First-principles data

According to rSCAN, the (110) surface of RbNaHI in P4mm (12.3 Å film) has a CBM depth below vacuum of 1.37 eV.

According to r2SCAN+D3(BJ), a neutral S-on-Se antisite in a sheet of Ga2SeS (36-atom cell, from the pure elements) (remark: doubtful: it includes the strain energy of another functional's geometry) has a ΔE_f of -0.35 eV.

According to LDA, a two-dimensional (2D) nanosheet of Bi2Te2Se in R-3m (number of layers: 3) has a calculated E_g of 0.33 eV. As measured, bulk Bi2Te2Se (kawazulite, rhombohedral tetradymite-type, R-3m) has a band gap of 0.3 eV (single crystal, 295 K, infrared reflectance with Kramers-Kronig analysis).

According to r2SCAN, S-site Cl in a sheet of HfSnS2Se2 (25% Cl-doped) (remark: doubtful) has a workfunction of 5.18 eV.

According to LDA, A15 Nb3Pb has an electronic DOS in a window of about ±0.4 eV centered on the Fermi energy of 1.202 states/eV per atom.

According to MACE-MPA-0 (machine-learned potential), tetragonal rutile VO2 has a mean atomic volume of 10.3 Å³ per atom. As measured, it has a volume of 9.77 Å³/atom (diffraction).

At the SCAN level, an ordered Sc0.75In0.25N(010) slab in P21/m (8.1 Å thick film) shows a CBM depth below vacuum of 3.00 eV.

At the PBEsol level, La8O8TeSSe2 in C2/m shows a ρ of 6.350 g/cm^3, a mean nearest-neighbor separation of 2.532 Å, a lattice parameter a of 14.05 Å, a unit cell dimension b of 8.110 Å, a c of 10.02 Å and a cell angle beta (conventional cell) of 134.5 deg.

According to PBEsol, the (10-10) surface of Ta5NbN6 in P-62m (4.5 Å film) has a surface energy of 3.62 J/m2.

At the PBEsol level, MgCdZn6O8 in Cm shows an electron effective mass of 0.14 m₀.

At the rev-vdW-DF2 level, ordered NbW0.5Mo0.5S4 in Pmm2 shows an electronic DOS in a window of about ±0.4 eV centered on the Fermi energy of 0.382 states/eV per atom.

According to PBEsol, HfMoN2 in Pnnm has a mean atomic volume of 10.7 Å³ per atom.

According to PBEsol, neutral Ta on the Zr site in ZrTa2C3 in P-3m1 (24-atom host supercell) has an electronic DOS in a window of about ±0.4 eV centered on the Fermi energy of 0.316 states/eV per atom.

At the PET-OMat-S (machine-learned potential) level, CsCl-type PdAl shows a mean atomic volume of 14.6 Å³ per atom.

At the r2SCAN+rVV10 level, a two-dimensional (2D) nanosheet of VSnS3Se in P21/m (number of layers: 2) shows an electronic DOS in a window of about ±0.2 eV centered on the Fermi energy of 0.429 states/eV per atom, a DOS spin polarization near E_F of 62.22 % and a largest on-site spin moment of 1.227 μ_B.

At the rev-vdW-DF2 level, a sheet of Hf2ZrTiN4Br4 in Fmm2 (2 layers) shows a calculated E_g of 1.18 eV.

At the PBEsol level, an In(001) slab in I4/mmm (9.1 Å thick film) (remark: doubtful: it includes the strain energy of another functional's geometry) shows a surface energy of 0.56 J/m2. Experimentally, In (I4/mmm) has a mean surface energy of 0.674 J/m² (high temperature, near melting point).

At the PW91 level, a MgCuO2(001) slab in I41/amd (4.5 Å thick film) shows a workfunction of 4.66 eV.

At the PW91 level, Mo-site Fe in a sheet of MoS2 (8.33% Fe-doped) shows a workfunction of 4.98 eV.

At the PBE level, Hg-site Ag in HgTe in P3221 (1/12 substitution) shows a lattice parameter a of 4.683 Å, a c of 10.35 Å, a ⟨d⟩ from the doped site to its 2 NNs of 2.759 Å and a relative change in volume per atom of -3.929 %.

At the PBE level, CsCNS in Pnma shows a calculated E_g of 4.32 eV.

At the PBEsol level, Cu in Fm-3m shows an electronic DOS in a window of about ±0.4 eV centered on the Fermi energy of 0.316 states/eV per atom, a direction-averaged Drude plasma frequency of 9.101 eV and a mean ρ_0 × λ over crystal directions of 6.549 10⁻¹⁶ Ω m². In the lab, Cu (Fm-3m) shows a plasma energy of 8.8 eV (Drude fit to optical data).

According to LDA, a (10-10)-oriented surface of sederholmite (NiSe) (12.5 Å thick film) has a mean nearest-neighbor separation of 2.408 Å, a vertical distance between the film's topmost and bottommost nuclei of 11.34 Å and a separation of the closest pair of atoms of 2.391 Å.

According to optB88-vdW, the (100) surface of rutile MoO2 in P42/mnm (7.0 Å film) has a workfunction of 4.90 eV. In the lab, MoO2 (monoclinic distorted rutile, P21/c) shows a work function of 5.15 eV (VLEED).